DFT results

formula	symmetry	case	method	remark	result	experimental value
calcium manganite	No. 148	-	PET-OMat-S (machine-learned potential)	-	bulk modulus B 127 GPa	CaMnO3 (orthorhombic perovskite, Pnma): bulk modulus 195 GPa (300 K, synchrotron powder XRD in diamond anvil cell)
Ni3Ag3Sn2	No. 25	-	DFT-LDA	doubtful: it includes the strain energy of another functional's geometry	heat of formation 0.12 eV/atom	-
TaMnFe	No. 38	-3% strain along [100], no Poisson relaxation	GGA-PBEsol	-	mean density of states in a window of roughly ±0.4 eV centred on EF 1.277 states/eV per atom; spin polarisation near the Fermi level -1.23 %; largest atomic spin magnetic moment 0.301 Bohr magnetons; energy relative to the unstrained structure 16.74 meV per atom; tension-positive uniaxial stress -14.70 GPa	-
Hf3WTi2N6	C2/m	-	r²SCAN	-	heat of formation -1.64 eV/atom	-
W2MoGe3Si3	No. 8	-	GGA-PBEsol	-	minimum first-shell distance around W 2.596 Å; maximum distance from W to its first-shell neighbors 2.718 Å	-
NaLiMn2S4	No. 25	(001) plane strained biaxially by +0.5%	SevenNet-l3i5 (machine-learned potential)	not the ground state	volume per atom 17.9 Å³/atom	-
HgZnSeTe	R3m	-1.2% biaxial strain in the (0001) plane	GGA-PBE	without LO-TO splitting	highest optical phonon frequency at Γ 194 cm^-1	-
Sc3Ga2AlN6	No. 8	at 4 GPa	HSEsol	-	calculated smallest direct gap 3.244 eV	-
Ru2CoNiSi8	No. 99	-	PET-OMat-S (machine-learned potential)	without LO-TO splitting	highest optical phonon frequency at Γ 363 cm^-1	-
Ga3AlAs3Sb	No. 38	-	PET-OMAD-S+D3(BJ) (machine-learned potential)	-	frequency of the lowest Γ-point optical mode (negative values denote imaginary frequencies) 45.07 cm^-1	-
H2CdSnO4	Pm	-	mBJ	-	CBM effective mass 0.36 m₀	-
zinc-blende gallium arsenide	No. 216	at 3 GPa	GLLB-SC	-	mh* (harmonic average over directions) 0.134 m₀	GaAs (zinc blende, F-43m) at ambient pressure: hole mass 0.5 m_e